DFT results

[r2SCAN+U] La2NiCoO6 (P-1): enthalpy of formation = -2.5 eV/atom
[r²SCAN] Mo3Be (Cmcm, #63): bulk modulus B = 248 GPa
[r²SCAN] Sc2CrBe3 (R-3m, #166), nonmagnetic calculation: rigidity modulus = 51 GPa, modulus of elasticity = 131 GPa
[HSE] K3Au3P2 (R-3m): computed minimum direct band gap = 1.63 eV
[r²SCAN] Sr2Sb (P-62m, #189): cell volume per atom = 38 Å³/atom [expt.: Sr2Sb (I4/mmm): volume = 36.29 Å³/atom (diffraction)]
[r²SCAN] CoO(OH) (Pmn21, #31): cell volume per atom = 7 Å³/atom [expt.: CoO(OH) (P63/mmc): volume = 7.77 Å³/atom (diffraction)]
[HSE] Y2O2(SO4) (C2/c, #15): computed minimum direct band gap = 7.05 eV
[HSE] Ca2Al3As3S2 (Pmn21, #31): computed minimum direct band gap = 2.27 eV
[r²SCAN] BiAlF6 (R-3, #148): ρ_calc = 5.25 g/cc, energy relative to competing phases = 52 meV atom⁻¹, cohesive energy of the solid = 4.58 eV/atom
[r2SCANh] BeTiN2 (Pnma, #62): enthalpy of formation = -1.5 eV/atom
[r2SCAN+rVV10] Ac2MnVO6 (R-3): ρ_calc = 8.56 g/cc, cohesive energy of the solid = 6.51 eV/atom
[GGA-PBE] V3HO3 (Pm-3m, #221): net magnetization = 0.0 Bohr magnetons per atom